Computed values

* (110) cubic zinc monosulfide surface, 7.6 Å film: DFT (LDA) valence band maximum below the vacuum level 6.08 eV [measured: ionisation energy 7.5 eV ((110) face, photoemission)]
* trigonal ordered In0.5Ga0.5S [P-3m1, no. 164]: PBE+D3 calculated electronic band gap 0.96 eV